First-principles data

Within r2SCAN, cubic Cd₂Ge₃O₈ in P4₃32 is found to have a shear modulus of 38 GPa and a Young's modulus of 106 GPa. Within r2SCAN+DMFT at 600 K with J = 0.95 eV and a fixed double counting, paramagnetic, with an assumed rate for phonons, ScMn6Si6 in P6/mmm (j: 0.95, double counting: fixed, bands: r2scan, kelvin: 600) is found to have a paramagnet's resistivity at 600 K by DMFT of 143 μΩ cm. Within r2SCAN, the (041) surface of YNiIn2 in Cmcm (no spin) is found to have a surface energy of 1.17 J/m². rhombohedral ordered Ba₀.₅Sr₀.₅O in R3̄m was studied in r2SCAN, where its shear modulus equals 46 GPa and its Young's modulus equals 117 GPa. Within HSE06, tetragonal Be₂GeSiP₄ in I4̄ is found to have a calculated least direct gap of 1.93 eV. rhombohedral magnesium nitride chloride (Mg₂NCl) in R3̄m was studied in r2SCAN, where its formation energy equals -1.38 eV per atom. Within r2SCAN, the (0 0 1) surface of tetragonal zinc silicon phosphide (ZnSiP₂) in P4̄m2 is found to have a surface energy of 1.00 J/m². Within r2SCAN, orthorhombic TiMnMgS₄ in Imma is found to have a formation energy of -1.37 eV per atom. tetragonal InAgSiTe₄(1 0 0) surface in I4̄ was studied in r2SCAN+rVV10, where its ionization potential equals 5.46 eV. Within Boltzmann equation in r2SCAN, MgZnS2 in P-4m2 is found to have a share of the lattice thermal conductivity that is tunnelling between modes at 300 K by the Boltzmann equation in r2SCAN of 0.53 %, a ratio of the best direction's lattice thermal conductivity to the worst's at 300 K by the Boltzmann equation in r2SCAN of 1.26, a lattice thermal conductivity in its worst direction at 300 K by the Boltzmann equation in r2SCAN of 15.03 W/(m K), a mean width of the phonons, as a share of their frequency, in r2SCAN at 300 K of 1.0 % and a mean lattice thermal conductivity at 300 K by the Boltzmann equation in r2SCAN of 17.61 W/(m K). Within Meep, on r2SCAN, tetragonal BiPd₂ in I4/mmm is found to have a contrast of the mask's dense lines of 93.8 % and a mask's difference in best focus between two pitches of 9.9 nm. orthorhombic Bi₂MgCaBa in Cmc2₁ (temperature: 300) was studied in Boltzmann equation in the hybrid HSE06, where its mean lattice thermal conductivity at 300 K by the Boltzmann equation in HSE06 equals 1.60 W/(m K), its lattice thermal conductivity in its worst direction at 300 K by the Boltzmann equation in HSE06 equals 1.15 W/(m K), its ratio of the best direction's lattice thermal conductivity to the worst's at 300 K by the Boltzmann equation in HSE06 equals 1.86, its mean width of the phonons, as a share of their frequency, at 300 K by the Boltzmann equation in HSE06 equals 1.74 % and its share of the lattice thermal conductivity that is tunnelling between modes at 300 K by the Boltzmann equation in HSE06 equals 5.22 %. tetragonal ZnCd₂SrSe₄ in I4̄ was studied in r2SCAN+rVV10, where its density equals 4.89 g/cm³, its energy above competing phases equals 144 meV/atom and its cohesive energy equals 3.16 eV/atom. hexagonal InHf₂N in P6₃/mmc was studied in r2SCAN, where its volume equals 16.7 Å³ per atom. BaY2Te4 in Pnma was studied in r2SCAN's bands fitted to HSE06's (with spin-orbit coupling), where its band gap of the bands used, in HSE06 with spin-orbit coupling equals 1.17 eV. Within r2SCAN, tetragonal Al₂CuAgTe₄ in I4̄ is found to have a density of 5.27 g/cm³, an energy above competing phases of 7 meV/atom and a cohesive energy of 3.30 eV/atom. Within HSE06, cubic silicon dicarbodiimide (Si(CN₂)₂) in Pn3̄m is found to have a formation energy of -0.16 eV per atom. Within r2SCAN, orthorhombic Pd₃K₂Se₄ in Fddd (temperature: 600, doping: 19) is found to have a complexity factor with 10¹⁹ electrons per cm³ at 600 K of 3.3, a ratio of the best axis's peak power factor with electrons at 600 K to the worst axis's at that doping of 2.1, a complexity factor with 10¹⁹ holes per cm³ at 600 K of 0.9 and a ratio of the best axis's peak power factor with holes at 600 K to the worst axis's at that doping of 6.7. cubic ordered MgTe₀.₇₅S₀.₂₅ in P4̄3m was studied in r2SCAN+rVV10, where its net magnetic moment equals 0.00 μB per atom. Within r2SCAN+rVV10, with independent particles, rhombohedral ordered AcTe₀.₅Se₀.₅ in R3̄m is found to have a film's extinction coefficient k at 193 nm of 2.07 and a film's refractive index n at 193 nm of 2.21. Within HSE06 with independent particles, at long wavelengths, monoclinic SnCdCu₂SeS₃ in Cm is found to have a long-wave birefringence by independent particles on HSE06's bands of 0.136 and a long-wave refractive index by independent particles on HSE06's bands of 2.63. Within r2SCAN, cubic AlCu₄ in P2₁3 is found to have a calculated band gap of 0.00 eV. The (0 1 1) surface of orthorhombic silver metagermanate (Ag₂GeO₃) in P2₁2₁2₁ was studied in r2SCAN, where its surface energy equals 0.66 J/m². Within rev-vdW-DF2, orthorhombic Si₂Te in Cmcm is found to have a net magnetic moment of 0.00 μB per atom. Within r2SCAN with the coupling to phonons, orthorhombic In₆Cu₆Y in Immm is found to have a Sommerfeld coefficient γ in r2SCAN, with any correction for spin-orbit coupling of 8.13 mJ/(mol K²). Within r2SCAN, harmonic, tetragonal ZnPd₃Hf₂ in P4mm is found to have a lowest optical phonon at Γ (negative if imaginary) by r2SCAN of 75 cm⁻¹, a highest phonon at Γ without the LO shift by r2SCAN of 196 cm⁻¹, a lowest phonon among the waves that double the cell (negative if imaginary) by r2SCAN of 22 cm⁻¹, a most imaginary phonon (negative, or 0 if there is none) by r2SCAN of 0 cm⁻¹, a top of the phonon spectrum by r2SCAN of 209 cm⁻¹ and a mean phonon frequency by r2SCAN of 125 cm⁻¹. hexagonal TlMgY in P6̄2m was studied in r2SCAN, where its density equals 6.96 g/cm³, its energy above competing phases equals -128 meV/atom, its cohesive energy equals 3.10 eV/atom and its states at Fermi level equals 0.10 per eV per atom. MgScAlO4 in Imma was studied in HSE06, where its calculated least direct gap equals 6.02 eV, its density equals 3.56 g/cm³ and its energy above competing phases equals 71 meV/atom. Within r2SCAN, β-trilithium phosphate in Pmn2₁ is found to have a formation energy of -2.59 eV per atom. Experimentally, it has a formation enthalpy of -2096 kJ/mol (powder, 298.15 K, evaluated thermochemical data). Within HSE06, SrBi4Ti4O15 in Cmc21 is found to have a calculated band gap of 4.14 eV. orthorhombic Ga₄Ag₄Sr₃(1 0 1) surface in Immm was studied in r2SCAN, where its surface energy equals 0.82 J/m². cubic GaNi₂Mg₃ in Fd3̄m (double counting: fixed, bands: pbesol, kelvin: 600) was studied in PBEsol+DMFT at 600 K with a fixed double counting (remark: with mostly assumed scattering), where its paramagnet's power factor at 600 K by DMFT equals 30.6 μW/(cm K²) and its paramagnet's electronic thermal conductivity at 600 K by DMFT equals 41.5 W/(m K).